DFT results

MgZnSn$_2$As$_4$ in #82, (100) in-plane biaxial strain of -1% | LC-ωPBE | theoretical lowest direct band-gap energy E$_{dir}$: 5.495 eV | energy relative to the unstrained structure: 1.583 meV atom⁻¹ | average of the two in-plane principal stresses (tension taken as positive): -1.019 GPa
Rb$_2$CN$_2$ in #12 | r²SCAN50 | theoretical lowest direct band-gap energy E$_{dir}$: 6.859 eV
Cs$_2$NaRhCl$_6$ in #164 | DD-RSH-CAM | theoretical lowest direct band-gap energy E$_{dir}$: 6.311 eV
LaSc$_5$O$_9$ in #8, -1.6% strain applied along the [010] axis | HSE | theoretical lowest direct band-gap energy E$_{dir}$: 4.905 eV
SbGaO$_3$ in #54 | N12-SX | theoretical lowest direct band-gap energy E$_{dir}$: 2.975 eV
Ga2PAs in P3m1 | r²SCAN | theoretical lowest direct band-gap energy E$_{dir}$: 1.277 eV; vs experimental value: GaP0.5As0.5 (alloy, F-43m): smallest direct gap = 2.04 eV (polycrystal, 1e+17 carriers per cm³, 300 K, electroreflectance)
La$_2$CaTiO$_6$ in #148 | r²SCAN | theoretical lowest direct band-gap energy E$_{dir}$: 3.792 eV
Tl2Al2SeTe3 in P3m1 | HSE | theoretical lowest direct band-gap energy E$_{dir}$: 0.212 eV
Ga$_2$Al$_3$P$_5$ in #160, pressure: 1 GPa | Hartree-Fock | theoretical lowest direct band-gap energy E$_{dir}$: 8.996 eV
Cs2CaCl4 in I4/mmm | HSE | theoretical lowest direct band-gap energy E$_{dir}$: 6.461 eV
Cd$_2$InPN$_4$ in #31, with the lattice vectors of Mg$_2$InPN$_4$ | PBEsol+D3(BJ) | theoretical lowest direct band-gap energy E$_{dir}$: 0.793 eV
MgZnS$_2$ in #156, (0001) in-plane biaxial strain of -1.2% | PBEsol+U | theoretical lowest direct band-gap energy E$_{dir}$: 2.705 eV
Li2LaAlO4 in I-42m | HSE | theoretical lowest direct band-gap energy E$_{dir}$: 6.776 eV
NaAlTe$_2$ in #166 | WC | theoretical lowest direct band-gap energy E$_{dir}$: 0.780 eV
FeAsTe in P21/c, -2% uniaxial strain along [010] | HISS | theoretical lowest direct band-gap energy E$_{dir}$: 1.807 eV | energy relative to the unstrained structure: 5.742 meV atom⁻¹ | uniaxial normal stress (compression negative): -5.333 GPa
Cd$_2$Zr$_3$O$_8$ in #12 | BLYP | theoretical lowest direct band-gap energy E$_{dir}$: 3.489 eV
MgZn$_2$Te$_3$ in #156 | GGA-PBEsol | theoretical lowest direct band-gap energy E$_{dir}$: 1.309 eV
Rb$_2$RuO$_2$Cl$_4$ in #139, with the lattice vectors of Cs$_2$RuO$_2$Cl$_4$ | r²SCAN | theoretical lowest direct band-gap energy E$_{dir}$: 1.719 eV
Sr2YBiO6 in C2/m | LDA | theoretical lowest direct band-gap energy E$_{dir}$: 1.831 eV
Cu$_2$InGaSe$_4$ in #82 | HSE | theoretical lowest direct band-gap energy E$_{dir}$: 1.097 eV
Rb$_2$Cd$_2$F$_4$BrCl in #107, pressure: 0.5 GPa | HSE | theoretical lowest direct band-gap energy E$_{dir}$: 4.672 eV
YTeF in P63mc | DSH | theoretical lowest direct band-gap energy E$_{dir}$: 2.713 eV
InAl$_7$As$_5$Bi$_3$ in #160, with the lattice vectors of InAl$_7$As$_5$Sb$_3$ | r²SCAN | theoretical lowest direct band-gap energy E$_{dir}$: 0.360 eV
HfO$_2$ in #137, -1% strain applied along the [110] axis | DD-r²SCANH+SOC | theoretical lowest direct band-gap energy E$_{dir}$: 7.187 eV; vs experimental value: unstrained HfO2 (monoclinic, P21/c): smallest direct gap = 5.61 eV (powder, 300 K, diffuse reflectance)